Computed values

When La4O4S3 in Amm2, #38 is calculated with HSE06, the theoretical band gap is 3.4 eV. In the lab, Bi2Te2S (R-3m) shows a band gap of 0.22 eV (polycrystal, from the Seebeck coefficient against temperature). We ran HSE06+D3 on Bi2Te2S in R-3m, #166 and found that its theoretical band gap is 0.4 eV. We ran HSE06 on ZnIn2SnP4 in I-4 and found that its theoretical band gap is 1.5 eV. We ran r²SCAN on Ta3BN2 in Immm, #71 and found that its theoretical band gap is 0.0 eV. We ran HSE06+D3 on LiGaGe-type BeLiSb and found that its theoretical band gap is 1.2 eV. Measurements on MgSiAs2 (I-42d) find a band gap of 1.83 eV. We ran DD-r2SCANH with spin-orbit coupling on chalcopyrite MgSiAs2 in I-42d and found that its theoretical band gap is 1.9 eV. When SnTi3O8 in Cmmm, #65 is calculated with PBE0, the theoretical band gap is 4.2 eV. We ran DD-r2SCANH on CaB2O4 in Pbcn and found that its theoretical band gap is 9.3 eV.